Q: What does PBE give for LaMnFeGe2 (I-4m2)?
A: The volume is 18 Å³ per atom.

Q: What does PET-OMat-S (machine-learned potential) give for MgZnO2 (Cm, No. 8) (-1% uniaxial strain along [100])?
A: The volume is 12 Å³ per atom.

Q: What does PBE give for TaSi3C2Ge2 (Cm, No. 8)?
A: The volume is 15 Å³ per atom.

Q: What does PBE give for IrRh2 (P-3m1, No. 164)?
A: The volume is 14 Å³ per atom.

Q: What does PBEsol give for Ga4PAs3 (Amm2, No. 38)?
A: The volume is 22 Å³ per atom.

Q: What does AM05 give for In2PN (P3m1, No. 156) (at 1 GPa)?
A: The volume is 20 Å³ per atom.

Q: What does PBE give for Sc6Mn16Pd7 (Fm-3m, No. 225)?
A: The volume is 16 Å³ per atom.

Q: What does RPBE give for ZrSiS (P4/nmm, No. 129)?
A: The volume is 17 Å³ per atom.
As measured, it has a volume of 16.86 Å³/atom (diffraction).

Task: estimate the PET-MAD-S 1.6+D3(BJ) (machine-learned potential) result for InAlSb2 (P-4m2, No. 115) (+0.8% uniaxial strain along [001]).
Answer: volume 32 Å³ per atom

Task: estimate the MACE-MPA-0 (machine-learned potential) result for Mn5CdS (P4/mmm, No. 123).
Answer: volume 14 Å³ per atom

Q: What does PBEsol give for Ni2Si (Pnma) (-3% biaxial strain in the (001) plane)?
A: The volume is 10 Å³ per atom.
When unstrained Ni2Si (Pnma) is measured, the volume is 10.87 Å³/atom (diffraction).

Q: What does WC give for SnGe (Pmna) (+0.5% biaxial strain in the (001) plane)?
A: The volume is 29 Å³ per atom.

Task: estimate the GFN1-xTB (tight binding) result for W2SSe3 (P-3m1, No. 164).
Answer: volume 18 Å³ per atom

Q: What does PBEsol give for MnZnTe2 (P-4m2, No. 115) (+0.75% biaxial strain in the (001) plane)?
A: The volume is 29 Å³ per atom.

Q: What does GFN1-xTB (tight binding) give for SiGe (Cm, No. 8)?
A: The volume is 23 Å³ per atom.

Task: estimate the PBE result for WSi3O8 (Pmm2, No. 25).
Answer: volume 9 Å³ per atom